SnGa4Se7 in Pc, +1% uniaxial strain along [001] | r2SCAN | lattice constant a 7.645 Å | lattice constant b 6.733 Å | length of lattice vector c 13.28 Å | density ρ 4.824 g/cm3 | avg. NN distance rNN 2.430 Å | minimum distance from Sn to its nearest neighbors 2.776 Å; vs observed: SnGa4Se7 (Pc): a = 7.577, b = 6.666, c = 13.023 Å (293 K, X-ray diffraction, on the paper's own axes); unstrained SnGa4Se7 (monoclinic, Pc): density 5.009 g/cm³ (single crystal, X-ray density)
B1 Ga1 N1 Sb1 in P3m1 | PBEsol | density of states N(E) averaged over approximately EF ± 0.2 eV 0.146 states/eV per atom
SrRuO3 in I4/mcm | PBEsol | density of states N(E) averaged over approximately EF ± 0.2 eV 0.523 states/eV per atom | DOS spin polarization near EF -23.90 % | largest local spin magnetic moment μ_spin 1.198 μB; vs observed: SrRuO3 (Pnma): ordered moment 1.4 μB (for Ru, neutron powder diffraction)
ZnSe in P4/nmm, +3% biaxial strain in the (001) plane | PET-MAD-S 1.6+D3(BJ) (machine-learned potential) (remark: without LO-TO splitting) | highest Γ-point phonon frequency 234 cm-1; vs observed: unstrained ZnSe (zinc blende, F-43m): highest zone-centre phonon 205 cm⁻¹ (powder, 300 K, Raman scattering)
C4 Ta1 Ti3 in Pm-3m | PBEsol | bulk modulus K 293 GPa
Mo1 N2 Ru1 in R-3m, at 6 GPa | r2SCAN | volume 10 Å³/atom
Ge2 N4 Pb1 Si1 in I-4 | r2SCAN (remark: doubtful) | formation energy from the elements 0.0 eV/atom
Ge1 Si1 in P3m1 | GFN1-xTB (tight binding) | volume 23 Å³/atom
As2 In5 P3 in R3m | PBEsol | lattice constant a 4.216 Å | length of lattice vector c 51.65 Å | density ρ 5.118 g/cm3 | avg. NN distance rNN 2.564 Å
O5 Sn1 Zn4 in R3m | PBE | volume 14 Å³/atom
VSSe, sheet | HSE06 | computed Eg 1.0 eV
Cd1 Ce2 O6 Sn1 in R3 | MACE-MPA-0+D3(BJ) (machine-learned potential) | arithmetic mean of the Voigt and Reuss shear moduli 28.93 GPa | Hill Young's modulus EH 77.57 GPa | elastic modulus C11 179.1 GPa | elastic modulus C12 118.0 GPa | elastic modulus C13 65.32 GPa | elastic modulus C33 60.51 GPa